Calculated properties

A sheet of CrSe2 was studied in DFT-r2SCAN, where its work function equals 6.06 eV.
Within GLLB-SC, ordered Ti0.5Hf0.5O2 (#65) (+0.8% (001) biaxial strain) is found to have a hole mass (harmonic mean over directions) of 2.640 m_e.
Within RPBE, CuMo2Pt2 (#107) is found to have a volume of 15.0 Å³ per atom.
AlCoNb2S2 (#6) was studied in DFT-PBE, where its volume equals 15.3 Å³ per atom.
Within MS2, HfO8SnTi2 (#44) (remark: doubtful: it includes the strain energy of another functional's geometry) is found to have a formation energy of -2.85 eV per atom.
S3Sb2 (#166) (-0.5% (0001) biaxial strain) was studied in PET-OMAD-S+D3(BJ) (machine-learned potential), where its volume equals 22.2 Å³ per atom. Measurements on unstrained S3Sb2 (Pnma) find a volume of 24.37 Å³/atom (diffraction).
GaAl3N4 (Cm) was studied in HSE03, where its computed band gap equals 4.66 eV. Experiment gives Al0.75Ga0.25N (alloy, wurtzite, P63mc) a band gap of 5.25 eV (film, 300 K, deep-UV photoluminescence).
Within DFT-PBEsol, NiO (#166) (+2.4% uniaxial deformation along [0001]) (remark: doubtful: the k-points may have missed a band edge, or a crossing of bands) is found to have a mean electron effective mass of 0.90 electron masses.
Within MACE-MPA-0+D3(BJ) (machine-learned potential), double perovskite La2MgO6Ti (uniaxially strained by +3% along [100], zero transverse strain) is found to have an energy relative to the unstrained cell of 9.767 meV/atom and a uniaxial stress, positive in tension of 8.390 GPa.
Within DFT-PBEsol, As3Ca2In3 (#99) (-0.5% uniaxial deformation along [110]) is found to have a density of states within about 0.2 eV of the Fermi level of 0.282 states/eV per atom, an energy relative to the unstrained cell of 0.101 meV/atom and a uniaxial stress, positive in tension of -0.327 GPa.
BaF4Pb (#129) was studied in DFT (LDA) (remark: doubtful), where its hole mass (harmonic mean over directions) equals 4.200 m_e.
AgBr3K2 (#164) (using the K2AgCl3 cell parameters) was studied in DFT (LDA), where its computed smallest direct gap equals 2.719 eV.
NbS8Ta2V (#47) (-2% (001) biaxial strain) was studied in DFT-r2SCAN, where its density of states within about 0.4 eV of the Fermi level equals 0.428 states/eV per atom, its spin polarisation near the Fermi level equals 23.05 % and its largest spin moment on one atom equals 1.476 μB.
wurtzite AlN (#186) (-0.5% uniaxial deformation along [0001]) was studied in DFT-PBEsol, where its static dielectric constant equals 8.6. Experiment gives unstrained AlN (2H, P63mc) a static permittivity of 8.5.
Within optB88-vdW, Pb5SSe2Te2 (R3m) (+2.4% biaxial strain in the (0001) plane, other dimensions held) is found to have a hole mass (harmonic mean over directions) of 0.163 m_e, an energy relative to the unstrained cell of 11.89 meV/atom and a mean in-plane stress, positive in tension of 2.366 GPa.
Al2CuRu (#67) (+1.2% uniaxial deformation along [100]) was studied in MACE-MPA-0 (machine-learned potential), where its energy relative to the unstrained cell equals 1.762 meV/atom and its uniaxial stress, positive in tension equals 3.409 GPa.